Calculated properties

Q: What does PET-MAD-S 1.6 (machine-learned potential) give for tetragonal intermetallic Hf4RhAu (P4/mmm, No. 123)?
A: The VRH shear modulus G is 48.19 GPa, the aggregate Young's modulus Y (VRH) is 128.5 GPa, the stiffness matrix element C11 is 179.2 GPa, the stiffness matrix element C12 is 94.83 GPa, the stiffness matrix element C13 is 114.0 GPa and the stiffness matrix element C33 is 154.3 GPa.

Task: estimate the r2SCAN+D3(BJ)-ATM result for triclinic Al1 Cu2 In1 S2 Se2 (P1, No. 1).
Answer: V/N 21 Å^3/atom

Task: estimate the DFT (PBEsol) result for cubic Mg4 S1 Se3 (Pm-3m, No. 221) (+0.8% axial strain in the [110] direction).
Answer: elastic strain energy 0.424 meV atom⁻¹ and uniaxial normal stress (compression negative) 0.885 GPa

Q: What does DFT (LDA) give for B20 NiSi (P213, No. 198)?
A: The V/N is 11 Å^3/atom.
When NiSi (Pnma) is measured, the volume is 12.09 Å³/atom (diffraction).